| Formula | Symmetry | Case | Theory | Remark | Result | observed |
|---|---|---|---|---|---|---|
| AgAl | P6̄m2 | +0.8% equibiaxial strain in (0001) | PW91 | - | electronic DOS in a window of about ±0.2 eV centered on the Fermi energy 0.267 states/eV per atom; avg. Fermi velocity v_F 10.12 10⁵ m/s; strain energy per atom 0.942 meV atom⁻¹; mean in-plane stress σ_∥ (positive = tensile) 0.982 GPa | - |
| Pb₃SO₆ | Cmcm | - | rev-vdW-DF2 | - | calculated band-gap energy 2.66 eV | - |
| carobbiite (potassium fluoride) | - | - | PET-OMat-S (machine-learned potential) | without LO-TO splitting | ω_max(Γ) 168 cm^-1 | highest zone-centre phonon 185.8 cm⁻¹ |
| KLaAu4O8 | I-4 | -1% biaxial strain in the (001) plane | PBEsol | - | a-axis lattice constant 6.148 Å; c-axis lattice parameter 10.24 Å; theoretical density 9.384 g/cc; average nearest-neighbor distance 2.084 Å; smallest first-neighbour distance of oxygen 1.999 Å; maximum first-shell O–neighbour separation r_max 2.010 Å | - |